Computed values

With r2SCAN meta-GGA, we obtain for Sr4Bi3 (space group I-43d, No. 220) a volume of 37.6 Å³/atom. In the lab, it shows a volume of 36.81 Å³/atom (diffraction).
Calculations on ZnPSeS2 (space group C2/m, No. 12) with HSE06+D3 yield a volume of 20.0 Å³/atom.
Calculations on SrCr2O4 (space group Pmmn) with r2SCAN meta-GGA yield a volume of 12.5 Å³/atom. Experimentally, it has a volume of 12.51 Å³/atom (diffraction).
Calculations on Nb2Co21B6 (space group Fm-3m) with r2SCAN meta-GGA yield a volume of 9.8 Å³/atom.
With r2SCAN meta-GGA, we obtain for Al3BC3 (space group P6_3cm, No. 185) a volume of 11.4 Å³/atom.
With r2SCAN meta-GGA, we obtain for scandium tantalate (space group I4_1md, No. 109) a volume of 11.9 Å³/atom.
Calculations on zinc dichloride (space group I-42d, No. 122) (spin polarisation off) with r²SCAN+rVV10 yield a volume of 24.0 Å³/atom. As measured, ZnCl2 (P21/c) has a volume of 25.33 Å³/atom (diffraction).
With HSE06 hybrid DFT, we obtain for RaCd15O16 (space group Im-3m) a volume of 13.6 Å³/atom.